PET-OMat-S+D3(BJ) (machine-learned potential) predicts that PbHgS2 (P3m1) (remark: without LO-TO splitting) has a highest optical phonon frequency at Γ of 258 cm-1.
GGA-PBEsol predicts that MnCo (P-6m2) (on the lattice of TiCo) has a magnetization M of 2.19 μB per atom.
GGA-PBE predicts that orthorhombic Zr4CN3 (Cmmm) has a density of electronic states g(E) within roughly 0.2 eV on either side of the Fermi level of 0.282 states/eV per atom.
PW91 predicts that tetragonal NbBi (I4_1md) ((001) plane strained biaxially by +1.6%) has an E(ε) − E(0) of 6.913 meV per atom and an average in-plane stress (σxx + σyy)/2 (tensile > 0) of 3.010 GPa.
GGA-PBE predicts that antiperovskite Mn3InC (Pm-3m) has a magnetization M of 1.20 μB per atom.
PET-OMat-S (machine-learned potential) gives monoclinic ordered In0.4Al0.4Ga0.2N (C2) a GH of 86.93 GPa and a Young's modulus (Voigt–Reuss–Hill average) of 219.4 GPa.
r²SCAN predicts that LaAgSe2 (P212121) has a hole eff. mass (directional harmonic avg.) of 0.731 m0.
HSE06@PBE predicts that hexagonal Hf3Si3N8 (P-6) has a calculated band gap of 3.56 eV.
MACE-MPA-0 (machine-learned potential) predicts that trigonal Zn6S5Te (P3m1) has an E_f of -0.72 eV/atom.
In experiments on In0.5Ga0.5P (alloy, F-43m), the highest zone-centre phonon is 372 cm⁻¹ (infrared transmission). SevenNet-0 (machine-learned potential) predicts that CuAu-ordered In0.5Ga0.5P (P-4m2) (remark: without LO-TO splitting) has a highest optical phonon frequency at Γ of 311 cm-1.
GLLB-SC gives rock-salt SrSe (Fm-3m) an average electron effective mass of 0.42 m0.
GFN1-xTB (tight binding) gives an atomically thin sheet of ordered W0.5Mo0.5Se2 (in-plane uniaxial ε = +2.25%, ⊥ shortest lattice translation) a softest optical mode frequency at q = 0 (negative if unstable) of 87.61 cm-1.